Simulation summary

Formula & Space group & Theory & Result & measured \\
\hline
orthorhombic NbRhSi & No. 62 & r²SCAN & volume 14.6 Å³ per atom & volume 14.48 Å³/atom (diffraction) \\
tetragonal KRuWO$_{6}$ & No. 129 & r²SCAN & volume 13.4 Å³ per atom & - \\
trigonal TlLu$_{2}$AsSe$_{2}$ & No. 164 & rev-vdW-DF2 & mass density 8.40 g/cm³; formation energy ΔE$_{cp}$ relative to the most competing phases 5 meV/atom & - \\
triclinic AuPS$_{4}$ & No. 2 & r²SCAN+rVV10 & volume 25.5 Å³ per atom & volume 26.50 Å³/atom (diffraction) \\
monoclinic K$_{2}$COS$_{2}$·2H$_{2}$O & No. 5 & derived from G0W0@HSE06 & E$_{g}$(G0W0) − E$_{g}$(HSE06) 1.96 eV & - \\
KZr2AsTe2 & P63/mmc & r²SCAN & ΔH$_{f}$ -1.25 eV/atom & - \\
cubic CsCrCl$_{3}$ & No. 221 & r²SCAN+rVV10 & largest atomic magnetic moment 3.55 μB; spontaneous magnetization 0.37 T; magnitude of the spin polarization at the Fermi level 100 % & CsCrCl3 (phase not stated): ordered moment 3.2 μB (for Cr, neutron diffraction) \\
orthorhombic Y$_{7}$Te$_{8}$I$_{5}$ & No. 44 & r²SCAN+rVV10 & ΔH$_{f}$ -1.60 eV/atom & - \\
BPS4 & I222 & r²SCAN & ΔH$_{f}$ -0.36 eV/atom & - \\
monoclinic ZnIn$_{2}$SnN$_{4}$ & No. 6 & HSE06 & calculated band gap 0.23 eV & - \\
monoclinic RbScCr$_{2}$O$_{8}$ & No. 12 & HSE06 & calculated band gap 3.80 eV & - \\
K2NiF4-type Sr$_{2}$SnO$_{4}$ & No. 139 & HSEsol & calculated lowest direct bandgap 5.13 eV; calculated E$_{g}$ (with SOC) 4.73 eV; mass density 5.90 g/cm³; formation energy ΔE$_{cp}$ relative to the most competing phases 9 meV/atom & Sr2SnO4 (Cmce): optical gap 4.6 eV (roughly, at an unstated temperature, by optical absorption) \\
hexagonal barium iron molybdate (Ba2FeMoO6) & P-6m2, No. 187 & r²SCAN & ΔH$_{f}$ -2.50 eV/atom & - \\
orthorhombic Hf$_{5}$Rh$_{2}$In$_{4}$ & No. 55 & r²SCAN & ΔH$_{f}$ -0.56 eV/atom & - \\
BaTiS2 & P21/m & r²SCAN & mass density 4.32 g/cm³; formation energy ΔE$_{cp}$ relative to the most competing phases 176 meV/atom; E$_{coh}$ per atom 5.02 eV/atom; DOS(E$_{F}$) 0.33 per eV per atom & - \\
monoclinic NbOBr$_{2}$ & No. 5 & HSE06+D3 & calculated lowest direct bandgap 2.01 eV; mass density 5.07 g/cm³; formation energy ΔE$_{cp}$ relative to the most competing phases -41 meV/atom & - \\